1. Hf2Zr7 (space group P-62m), (10-10) surface, 22.4 Å film: HSE12s density of electronic states g(E) within roughly 0.2 eV on either side of the Fermi level 1.016 states/eV per atom
2. platinum tribromide (space group C2/c, #15): hybrid DFT (HSE06) calculated band gap 1.63 eV
3. Ta7Mo (space group C2/m), Hf substituting for Ta (next to 8 Ta), 1 in 28: hybrid DFT (HSE06) substitutional energy 0.58 eV
4. Be2Y2SiO7 (space group P-421m): hybrid DFT (HSE06) cell volume per atom 10.5 A^3/atom [lab value: volume 10.50 Å³/atom (diffraction)]
5. Co-Ni-Cu compound Co$_5$NiCu (space group R3m, #160): EAM (force field) wavenumber of the lowest-lying optical phonon at the Brillouin zone centre (negative if imaginary) 54.79 cm-1
6. Ba3MgTa2O9 (space group P-3m1), Nb substituting for Ta, 1 in 6: DD-RSH-CAM calculated widest band gap in the vicinity of the Fermi level 6.004 eV, calculated E$_{LUMO}$ − E$_{HOMO}$ 6.004 eV
7. Sc-Ru-Au compound Sc$_5$Ru$_4$Au (space group P4/mmm, #123): r2SCAN-L density of electronic states g(E) within roughly 0.2 eV on either side of the Fermi level 0.542 states/eV per atom
8. Ga$_4$N$_3$P (space group R3m, #160): hybrid DFT (HSE06) density of electronic states g(E) within roughly 0.2 eV on either side of the Fermi level 0.041 states/eV per atom
9. Hf-Zr-Zn compound HfZr$_2$Zn$_3$ (space group P4/mmm, #123): DFT (PBEsol) bulk elastic modulus 122 GPa
10. Y2Ta2C3 (space group C2/m): HSE12s calculated band gap 0.00 eV
11. Pt4Cu5Ge (space group P-1), (001) surface, 11.5 Å film: hybrid DFT (HSE06) (remark: doubtful: the average over energy may be far from the value at the Fermi level itself, and can even change the other way) density of electronic states g(E) within roughly 0.2 eV on either side of the Fermi level 0.220 states/eV per atom
12. Mn-Fe-Co compound Mn$_2$Fe$_3$Co$_2$ (space group C2/m, #12), (1 1 0) face, film thickness 11.4 Å: DFT (PBEsol) surface energy γ 3.08 J/m²
13. W$_2$FeB$_2$ (tungsten iron boride) (space group P4/mbm, #127), Cu atom occupying a Fe lattice site (Cu$_\text{Fe}$), substitution level 1/6: DFT (PBEsol) density of electronic states g(E) within roughly 0.4 eV on either side of the Fermi level 0.518 states/eV per atom, spin polarization near the Fermi level -27.94 %, total spin magnetic moment of the cell 7.803 μ_B, maximum local spin moment 1.548 μ_B
14. Fe-Al compound Fe$_4$Al$_3$ (space group I4/mmm, #139): MACE-MPA-0 (machine-learned potential) c$_{44}$ 105.4 GPa, Poisson's ratio from the Hill-averaged bulk and shear moduli 0.280, polycrystalline longitudinal sound velocity 6.104 km/s, v$_t$ (polycrystal) 3.373 km/s, Debye characteristic temperature from elastic data 480.2 K
15. TiNi$_3$Ge$_2$ (titanium nickel germanide) (space group P6$_3$/mmc, #194), Ta atom occupying a Ti lattice site (Ta$_\text{Ti}$), substitution level 1/6: DFT (r2SCAN) lattice parameter along the a axis 4.005 Å, lattice parameter c 10.89 Å, average distance from the impurity site to the 14 nearest atoms 2.745 Å, volumetric strain based on volume per atom 0.319 %
16. CSi$_3$Sn (space group R3m, #160), neutral vacancy on the Si sublattice (V$_\text{Si}$) (site 1 of 6), 40-site supercell: HSE03 density of electronic states g(E) within roughly 0.4 eV on either side of the Fermi level 0.133 states/eV per atom